DFT results

formula	symmetry	case	method	calculated bandgap energy [eV]	expt.
InGa5As3Sb3	P3m1, trigonal	+1.6% biaxial strain in the (0001) plane	r²SCAN+D3(BJ)-ATM+SOC	0.0	-
SrBaSeTe	R3m	-	v2-sregTM	1.8	-
CrSe2	Pa-3, cubic	-	DFT-LDA	0.0	CrSe2 (1H (trigonal prismatic) monolayer, P63/mmc): band gap 0.75 eV (monolayer, film, nanostructure, scanning tunneling spectroscopy)
F	C2/m	at 4.5 GPa	PBEsol+D3(BJ)	1.5	-
Cs2SeF2Br2Cl2	Fmmm, orthorhombic	-	DFT-LDA	2.0	-
antifluorite Mg2C	-	-1.5% biaxial strain in the (001) plane	GGA-PBEsol	0.6	-
Na4BaP2	R-3m	-	HSE06 hybrid DFT	1.6	-
Mg4TeS2Se	Pmm2	-	HSE06 hybrid DFT	2.6	-
InAl3P3Sb	Pmm2, orthorhombic	-	evGW0@r²SCAN	1.7	-
AlB2N3	Imm2, orthorhombic	at 20 GPa	GLLB-SC	5.3	-
Ca2MgTe2S	Immm, orthorhombic	-	DD-PBE0	2.9	-
Cs2GeF2Cl4	I4/mmm, tetragonal	-	DFT-LDA	2.9	-